DFT results

tetragonal spinel NbZnLiO₄ was studied in HSEsol, where its high-frequency relative permittivity equals 3.95.
rock-salt LiCl [Fm3̄m, no. 225] was studied in optB86b-vdW, where its isotropic shear modulus equals 24.2 GPa, its isotropic Young's modulus equals 58.8 GPa, its Poisson coefficient ν in the isotropic approximation equals 0.218, its elastic modulus C11 equals 62.9 GPa, its elastic modulus C12 equals 20.7 GPa and its elastic modulus C13 equals 20.7 GPa. In the lab, LiCl (Fm-3m) shows a shear modulus of 19.26 GPa (rock salt, 295 K, Hill average of measured single-crystal constants, ultrasonic pulse), a Young's modulus of 47.97 GPa (NaCl structure, polycrystal, 298 K, Voigt-Reuss-Hill average of single-crystal constants, from single-crystal elastic constants), a Poisson's ratio of 0.244 (single crystal, 300 K), a C11 of 49.27 GPa (single crystal, 300 K) and a C12 of 22.8 GPa (NaCl structure, single crystal, 298 K, adiabatic, ultrasonic).